Simulation summary

At the revPBE level, NiCu (space group #187) (remark: doubtful: it includes the strain energy of another functional's geometry) shows a formation energy per atom of 0.07 eV per atom. According to DFT-PBE, Sr$_{2}$HfTiO$_{6}$ (space group #38) (remark: doubtful: it includes the strain energy of another functional's geometry) has a formation energy per atom of -3.28 eV per atom. At the PBEsol+SOC level, a two-dimensional crystal of CuCdAsBr (in the CuZnAsBr lattice) shows a vacuum work function of 4.99 eV. At the SevenNet-0 (machine-learned potential) level, YAl$_{3}$ (space group #225) (remark: doubtful: the cell is unstable against strain in DFT) shows a stiffness matrix element C11 of 74.53 GPa, a stiffness matrix element C12 of 77.43 GPa and a stiffness matrix element C44 of 9.73 GPa. According to DFT-PBE, Hf$_{2}$ZrTiSi$_{4}$ (space group #6) ([010], [001] shear strain component = +1.5%) has a DOS within ~0.2 eV of E$_{F}$ of 0.254 states/eV per atom. At the optB88-vdW level, TiMo$_{3}$Te$_{8}$ (space group #187) shows a formation energy per atom of -0.32 eV per atom. At the PET-OMAD-S (machine-learned potential) level, TiTaWMo (space group #35) (-1.6% isotropic strain within the (010) plane) shows an E$_{strain}$ of 6.551 meV atom⁻¹ and a mean in-plane normal stress in the tension-positive convention of -4.265 GPa. According to DFT-PBEsol, Ti4S5TeSe2 (space group Cm) has a formation energy per atom of -1.20 eV per atom. At the rigid-ion Morse (force field) level, Li$_{2}$CoTiO$_{4}$ (space group #2) shows a VRH shear modulus G of 69.40 GPa, an aggregate Young's modulus Y (VRH) of 177.2 GPa, a highest Γ-point phonon frequency of the simulation cell of 777.3 cm⁻¹ and a relative energy E$_{rel}$ (reference: C2/m ordering) of -23.48 meV atom⁻¹. At the DFT-PBEsol level, Ag$_{2}$TaNbO$_{6}$ (space group #146) shows a formation energy per atom of -1.99 eV per atom. At the DFT-PBE level, AuGaTe$_{2}$ (space group #160) (in the AuInTe$_{2}$ lattice) (remark: doubtful) shows a DOS within ~0.2 eV of E$_{F}$ of 0.237 states/eV per atom. At the rVV10 level, BAs (space group #42) shows a min. optical phonon freq. at Γ (imag. as negative) of 128.1 cm⁻¹. At the GW (G0W0@PBE) level, rock-salt MgS (space group Fm-3m) (+1.5% biaxial strain in the (001) plane) shows a calculated direct gap E$_{g}$,dir of 4.838 eV. According to MACE-MPA-0 (machine-learned potential), CaSrNb$_{2}$O$_{6}$ (space group #123) has a bulk modulus K of 181 GPa. At the DFT-PBE level, Cd$_{2}$AlIn$_{3}$O$_{8}$ (space group #166) (+3.6% isotropic strain within the (0001) plane) shows a cell volume per atom of 14.1 Å³ per atom. At the DFT-PBE level, AsInS$_{2}$Te (space group #44) shows a min. optical phonon freq. at Γ (imag. as negative) of -155.4 cm⁻¹. According to MACE-MPA-0 (machine-learned potential), AgIn3 (space group I4/mmm) (-2% biaxial strain in the (001) plane) has an E$_{strain}$ of 2.444 meV atom⁻¹ and a mean in-plane normal stress in the tension-positive convention of -0.802 GPa. At the DFT-PBE level, B2 AuMn (space group #221) (remark: not the ground state) shows a cell volume per atom of 16.6 Å³ per atom. According to DFT-r2SCAN, Pb$_{2}$SiSe$_{4}$ (space group #14) (uniaxially strained by +2% along [001]) has an E$_{strain}$ of 0.704 meV atom⁻¹ and an axial stress under uniaxial loading (tensile positive) of 0.395 GPa. At the DFT-PBE level, In$_{3}$Bi (space group #225) shows a min. optical phonon freq. at Γ (imag. as negative) of 52.86 cm⁻¹. At the DFT-HSE06 level, a two-dimensional crystal of SnGeSSe$_{3}$ (remark: doubtful) shows an E$_{vac}$ − E$_{CBM}$ of 5.37 eV. According to mBJ, Ga$_{2}$Al$_{5}$As$_{7}$ (space group #5) (C2 ordering, 48% unlike pairs) has an orientationally averaged effective hole mass (harmonic average) of 0.274 m0. According to DFT-PBE, Ca3PI3 (space group Pm-3m) has a min. optical phonon freq. at Γ (imag. as negative) of 27.11 cm⁻¹, an average ε$_{∞}$ of 5.806, a static refractive index n(0) averaged over directions of 2.409 and a signed birefringence (n$_{ε}$ − n$_{ω}$) of 0.000. According to DFT-PBEsol, TiIr$_{3}$O$_{8}$ (space group #12) (under an applied pressure of 5 GPa) has a calculated bandgap energy of 0.00 eV. At the DFT-PBE level, Zr4CN3 (space group Cmmm) (+2% uniaxial strain along [001]) shows a cell volume per atom of 12.5 Å³ per atom. At the DFT-PBEsol level, BaAl$_{2}$ZrO$_{6}$ (space group #155) (under an applied pressure of 2 GPa) shows a cell volume per atom of 10.6 Å³ per atom. According to PET-MAD-S 1.6 (machine-learned potential), CdHgS2 (space group P3m1) has a formation energy per atom of -0.53 eV per atom. At the DFT-PBE level, TaSiCSn (space group Pmm2) (on the lattice of GeSiCSn) shows a DOS within ~0.2 eV of E$_{F}$ of 0.661 states/eV per atom and a mean carrier speed at the Fermi energy of 2.987 10⁵ m/s. At the vdW-DF-cx level, rock-salt YSe (space group #225) (under an applied pressure of 3 GPa) shows a cell volume per atom of 22.7 Å³ per atom. When YSe (Fm-3m) at ambient pressure is measured, the volume is 23.19 Å³/atom (diffraction). According to PET-OMat-S+D3(BJ) (machine-learned potential), HgBi2TiO6 (space group P4mm) has a cell volume per atom of 15.3 Å³ per atom. At the PET-OMAD-S (machine-learned potential) level, Zn$_{4}$SSe$_{2}$Te (space group #82) (uniaxially strained by +2.25% along [100]) shows an E$_{strain}$ of 1.706 meV atom⁻¹ and an axial stress under uniaxial loading (tensile positive) of 1.103 GPa. At the PET-OMat-S (machine-learned potential) level, A15 V3Si (space group Pm-3n) (+2% biaxial strain in the (001) plane) shows a cell volume per atom of 13.2 Å³ per atom. As measured, unstrained V3Si (Pm-3n) has a volume of 13.30 Å³/atom (diffraction).